Al2PAs (space group F-43m) by revPBE (remark: doubtful: it includes the strain energy of another functional's geometry) => formation enthalpy -0.55 eV/atom
Al5InN6 (space group P2/m) by PET-MAD-S 1.6 (machine-learned potential) => formation enthalpy -1.12 eV/atom
La2YAlO6 (space group P4/mmm) by GGA-PBE => formation enthalpy -3.10 eV/atom
Hf4S5Te3 (space group Pm) by optB88-vdW (remark: doubtful: it includes the strain energy of another functional's geometry) => formation enthalpy -1.46 eV/atom
GaNbO4 (space group Cmmm) by r²SCAN (remark: doubtful: it includes the strain energy of another functional's geometry) => formation enthalpy -2.53 eV/atom
RuFe (space group Cmmm) by LDA => formation enthalpy 0.35 eV/atom
Pb7SeTe6 (space group C2/m) by r²SCAN (remark: doubtful: it includes the strain energy of another functional's geometry) => formation enthalpy -0.53 eV/atom
kesterite-type Cu2HgSnS4 by GGA-PBE => formation enthalpy -0.30 eV/atom
BiCu (space group P63/mmc) by MACE-MPA-0 (machine-learned potential) => formation enthalpy 0.09 eV/atom
Ti2Mo2Ge3Si5 (space group Amm2) by AM05 => formation enthalpy -0.48 eV/atom
Ga2NP (space group Amm2) by LDA => formation enthalpy 0.03 eV/atom
La2NiInSb4 (space group P-4m2) by GGA-PBE => formation enthalpy -0.64 eV/atom
AuScTi2O6 (space group Pmm2) by SevenNet-0 (machine-learned potential) => formation enthalpy -2.46 eV/atom
Cd3ZnSe3Te (space group P3m1) by PET-OMAD-S (machine-learned potential) => formation enthalpy -0.53 eV/atom
Sn4S2TeSe (space group Pm) by LDA (remark: doubtful: it includes the strain energy of another functional's geometry) => formation enthalpy -0.39 eV/atom
In4GaAl2Sb7 (space group R3m) by GGA-PBE => formation enthalpy -0.12 eV/atom
alpha-WO3 (space group P4/nmm) by r²SCAN => formation enthalpy -2.30 eV/atom [experimental value: WO3 (P21/c): formation enthalpy -842.9 kJ/mol]
Pb2TeSeO6 (space group Pm) by SevenNet-l3i5 (machine-learned potential) => formation enthalpy -1.08 eV/atom
CrSb2 (space group Fdd2) by MACE-MPA-0 (machine-learned potential) => formation enthalpy 0.08 eV/atom
MoSeTe, two-dimensional crystal by GGA-PBE => formation enthalpy -0.35 eV/atom
In3PAsSb (space group Cm) by PBE+D4 => formation enthalpy -0.13 eV/atom
SnZnO2 (space group P-6m2) by GGA-PBE => formation enthalpy -0.88 eV/atom
VPt3SSe7 (space group P3m1) by PET-OMat-S (machine-learned potential) (remark: doubtful: it includes the strain energy of another functional's geometry) => formation enthalpy -0.44 eV/atom
GaAl3N4 (space group Cm) by r²SCAN (remark: doubtful: it includes the strain energy of another functional's geometry) => formation enthalpy -1.43 eV/atom